Simulation summary

With HSE06, we obtain for neutral antisite In on the Ga sublattice (InGa) (site 1 of 2) in ordered In₀.₂₅Ga₀.₅Al₀.₂₅P in I4̄ (supercell size: 40 atoms) a calculated widest gap near the Fermi level of 2.322 eV and a calculated gap between filled and empty levels of 2.322 eV.

Calculations on Ag1 Br3 Mn1 in C2/m with DD-r2SCANH yield a calculated widest gap near the Fermi level of 4.053 eV, a calculated gap between filled and empty levels of 4.053 eV and a largest spin moment on one atom of 4.580 μB.

With HSE06, we obtain for a neutral vacant O site (VO) (site 2 of 3) in Ba2 La1 O6 Ru1 in P1̄ (supercell size: 30 atoms) (remark: not the ground state; doubtful) a calculated widest gap near the Fermi level of 0.760 eV.

With HSE06, we obtain for a Ge dopant on an In site (GeIn) (site 4 of 4) in Al1 In4 N6 Sc1 in P3m1 (1 out of 16) a calculated widest gap near the Fermi level of 1.198 eV and a calculated gap between filled and empty levels of 0.000 eV.

Experimentally, undoped MgWO4 (wolframite, monoclinic, P2/c) has a band gap of 4.06 eV. With HSE06, we obtain for an As dopant on a W site (AsW) in huanzalaite (MgWO₄) (1 out of 8) a calculated widest gap near the Fermi level of 2.949 eV, a calculated gap between filled and empty levels of 1.345 eV, a net spin moment of the cell of 1 μB and a largest spin moment on one atom of 0.423 μB.

With BEEF-vdW, we obtain for a neutral vacant Zn site (VZn) (site 5 of 5) in Cd1 Te6 Zn5 in P3m1 (supercell size: 36 atoms) (remark: doubtful) a calculated widest gap near the Fermi level of 0.879 eV.

Calculations on F6 Li2 Pb1 in R3 with HISS (remark: doubtful) yield a calculated widest gap near the Fermi level of 6.462 eV.

With DD-RSH-CAM, we obtain for Ge1 Hf1 O4 in I4₁/amd a calculated widest gap near the Fermi level of 7.869 eV and a calculated gap between filled and empty levels of 7.869 eV.

Calculations on an I dopant on a Te site (ITe) in K1 Te1 in P6₃/mmc (1 out of 16) with LDA yield a calculated widest gap near the Fermi level of 0.579 eV and a calculated gap between filled and empty levels of 0.000 eV.

With r2SCAN, we obtain for a neutral vacant O site (Va_{O}) (site 4 of 5) in Ca2 Mn1 O7 V1 in Cm (supercell size: 33 atoms) a calculated widest gap near the Fermi level of 1.192 eV and a calculated gap between filled and empty levels of 1.192 eV.

Experiment gives undoped La1 O9 Ta3 (perovskite) a band gap of 3.87 eV. With HSE06, we obtain for neutral interstitial La (Laᵢ) in La1 O9 Ta3 in Pnma (supercell size: 52 atoms) a calculated widest gap near the Fermi level of 3.621 eV and a calculated gap between filled and empty levels of 0.000 eV.

In the lab, undoped ZnS (sphalerite, F-43m) shows a band gap of 3.6 eV (at Γ). With r2SCAN, we obtain for a Si dopant on a Zn site (SiZn) in zinc blende ZnS in F4̄3m (1 out of 16) a calculated widest gap near the Fermi level of 1.448 eV and a calculated gap between filled and empty levels of 1.290 eV.

Calculations on Mg2 O8 Zr3 in C2/m with CAM-B3LYP yield a calculated widest gap near the Fermi level of 8.707 eV and a calculated gap between filled and empty levels of 8.707 eV.

Calculations on a Mo dopant on a vanadium site (Mo_{V}) in Se1 V1 in Cmcm (1 out of 16) with HSE06 (remark: doubtful) yield a calculated widest gap near the Fermi level of 1.330 eV.

Calculations on Na6OTe2 in P-3m1 with r2SCAN yield a calculated widest gap near the Fermi level of 2.013 eV and a calculated gap between filled and empty levels of 2.013 eV.

With r2SCAN+rVV10, we obtain for a Hg dopant on an Al site (HgAl) in Ag1 Al1 S1 Se1 in I2₁2₁2₁ (1 out of 8) (remark: doubtful: the moment doesn't fit the electron count, so bands are partly filled on this k-mesh) a calculated widest gap near the Fermi level of 1.687 eV and a calculated gap between filled and empty levels of 0.000 eV.

With r2SCAN+rVV10, we obtain for ordered CdS₀.₂₅Se₀.₆₂₅Te₀.₁₂₅ in Cm a calculated widest gap near the Fermi level of 0.689 eV and a calculated gap between filled and empty levels of 0.689 eV.

Calculations on neutral antisite Mg on the Ca sublattice (MgCa) (site 2 of 2) in Ca4 H14 Mg3 in P31m (supercell size: 63 atoms) with rMGGAC yield a calculated widest gap near the Fermi level of 3.619 eV and a calculated gap between filled and empty levels of 3.619 eV.

Experiment gives MgTiO3 (R-3) a band gap of 3.7 eV (geikielite). With HSE06, we obtain for geikielite (MgTiO3) in R-3 a calculated widest gap near the Fermi level of 5.297 eV and a calculated gap between filled and empty levels of 5.297 eV.

With HSE06+D3, we obtain for Ga1 P1 Se4 in P4̄2c a calculated widest gap near the Fermi level of 2.522 eV and a calculated gap between filled and empty levels of 2.522 eV.

With r2SCAN+D4, we obtain for O2 Se1 in P2₁2₁2₁ a calculated widest gap near the Fermi level of 3.840 eV and a calculated gap between filled and empty levels of 3.840 eV.

With revPBE0, we obtain for MgGeAs2 in I-42d a calculated widest gap near the Fermi level of 2.145 eV and a calculated gap between filled and empty levels of 2.145 eV.

As measured, PbS0.5Se0.5 (alloy, Fm-3m) has a band gap of 0.33 eV (300 K). Calculations on ordered PbS₀.₅Se₀.₅ in P4mm with r2SCAN+rVV10 (remark: doubtful) yield a calculated widest gap near the Fermi level of 0.448 eV and a calculated gap between filled and empty levels of 0.448 eV.

Calculations on ScSb3Se3Te3 in Cm with HSE06+D3(BJ) yield a calculated widest gap near the Fermi level of 0.434 eV and a calculated gap between filled and empty levels of 0.434 eV.